Calculated properties

HSE06 hybrid DFT gives Mg2HfZrN4 (P2/m) (+3.6% biaxial strain in the (010) plane, other dimensions held) a computed energy gap of 2.07 eV.
HSE06 hybrid DFT predicts that LiCNS (No. 160) has a computed energy gap of 5.57 eV.
LAK predicts that InBNP (P3m1) (at 7.5 GPa) has a computed energy gap of 0.50 eV.
HSE06 hybrid DFT gives La2ScAu (No. 99) (remark: doubtful: it relaxed to a cell whose proportions differ from the given one's by over 8%) a computed energy gap of 0.00 eV.
DFT (PBEsol) predicts that Lu4Cu4O4SSe3 (No. 99) (at the lattice parameters of La4Cu4O4SSe3) has a computed energy gap of 0.46 eV.
DFT-LDA predicts that Nb3In (No. 223) ((110) in-plane biaxial strain of +1%, no out-of-plane cell relaxation) has a computed energy gap of 0.00 eV. When unstrained Nb3In (Pm-3n) is measured, the band gap is 0 eV (a metal, no gap).
QSGW gives calcium hexafluoroplumbate (No. 148) a computed energy gap of 9.77 eV.
HSE06 hybrid DFT predicts that tetragonal barium titanate (No. 99) (-0.8% equibiaxial strain in (110)) has a computed energy gap of 3.27 eV. Experiment gives BaTiO3 (P4mm) a band gap of 3.3 eV (n-type).
optB88-vdW gives BaHfN2 (No. 129) a computed energy gap of 1.31 eV. In the lab, it shows a band gap of 2.17 eV (polycrystal, optical absorption edge).
r2SCAN meta-GGA predicts that In4Ni4BiSb3 (No. 215) has a computed energy gap of 0.00 eV.
HSE06 hybrid DFT gives ScV5 (No. 65) (at the lattice parameters of ScMo5) a computed energy gap of 0.00 eV.
r2SCAN meta-GGA gives SnSc4Te7 (P-3m1) a computed energy gap of 0.34 eV.
r2SCAN+D4 gives ordered AgInSe1.5S0.5 (No. 5) a computed energy gap of 0.51 eV.
TASK gives BeZnTe2 (No. 160) (+3% equibiaxial strain in (0001)) a computed energy gap of 2.90 eV.
HSE06 hybrid DFT gives AuAs (No. 129) a computed energy gap of 0.00 eV.
HSEsol predicts that L12 Mn3Ge (Pm-3m) (+2% biaxial strain in the (001) plane, other dimensions held) has a computed energy gap of 0.00 eV. Experiment gives unstrained Mn3Ge (phase not stated) a band gap of 0 eV (a metal, no gap).
MN12-SX gives KTlTeSe4 (No. 8) ((001) in-plane biaxial strain of +2.4%, no out-of-plane cell relaxation) a computed energy gap of 1.54 eV.
r2SCAN+rVV10 predicts that In2MnZnF6 (Fm-3m) has a computed energy gap of 2.38 eV.
HSE06 hybrid DFT gives ScNbO4 (I41/a) a computed energy gap of 4.95 eV. Experimentally, ScNbO4 (P2/c) has an optical gap of 4.8 eV (from a fit with excitons, not a Tauc plot, at room temperature, by diffuse reflectance, on a powder).
B3LYP predicts that GaAl2P3 (No. 44) ([100] axis strained uniaxially by -1%) has a computed energy gap of 2.87 eV.
HSE06 hybrid DFT predicts that YCdCu (No. 107) (at the lattice parameters of YAgCu) has a computed energy gap of 0.00 eV.
DD-r2SCANH+SOC predicts that ordered CdSe0.6Te0.4 (No. 44) has a computed energy gap of 1.44 eV. In experiments on CdSe0.6Te0.4 (hexagonal, P63mc), the band gap is 1.55 eV (film, optical absorption).
HISS predicts that ZrLiSi (No. 187) has a computed energy gap of 0.00 eV.
DFT-LDA predicts that BaPbMgO2Br2 (No. 8) has a computed energy gap of 2.64 eV.
HSE06 hybrid DFT gives Ag2As (No. 129) a computed energy gap of 0.00 eV.
r2SCAN meta-GGA gives Ti2Ge3C5 (R3m) a computed energy gap of 1.00 eV.
PBEsol+D3 predicts that Tl2O2ClI (Pmm2) has a computed energy gap of 0.00 eV.
OFR2 predicts that Sr2Mg2PdPtSi4 (No. 21) (+2.25% equibiaxial strain in (100)) has a computed energy gap of 0.00 eV.
HSE06 hybrid DFT predicts that Ti2W (No. 139) (+1.5% equibiaxial strain in (001)) has a computed energy gap of 0.00 eV.
HSE06 hybrid DFT predicts that HfTaTi2N4 (No. 65) has a computed energy gap of 0.00 eV.
HSE06 hybrid DFT predicts that Ti4TaPd3 (No. 123) has a computed energy gap of 0.00 eV.
r2SCAN+SOC gives BeCuAgGeS4 (No. 82) (at the lattice parameters of BeCuAgGeSe4) a computed energy gap of 0.37 eV.